Simulation summary

## La3TiAl2O9 [P4/mmm]
WC results
calculated E_gap: 0.0 eV

## Ag1 Au2 Sn1 [P-6m2, #187]
WC results
calculated E_gap: 0.0 eV

## ordered Hf0.5Zr0.5O2 [Pc, #7]
GW (G₀W₀@PBE) results
calculated E_gap: 5.4 eV

## ordered Ga0.5Al0.5Bi [P3m1, #156], -4.5% uniaxial strain along [0001]
GGA-PBE results
calculated E_gap: 0.0 eV

## SrAuAs [P63/mmc], +3% biaxial strain in the (10-10) plane
vdW-DF-C09 results
calculated E_gap: 0.0 eV

## Cd2 S3 Zn1 [I-4m2, #119], +1.5% biaxial strain in the (001) plane
optB88-vdW results
calculated E_gap: 1.1 eV

## ordered GaP0.5As0.5 [P-4m2, #115]
GW (G₀W₀@PBEsol) results
calculated E_gap: 1.5 eV
measured: GaP0.5As0.5 (alloy, F-43m): band gap 2.0 eV (300 K)

## ordered NaBiS1.5Te0.5 [Cm, #8], +1.6% uniaxial strain along [100]
PBEsol+D3 results
calculated E_gap: 1.1 eV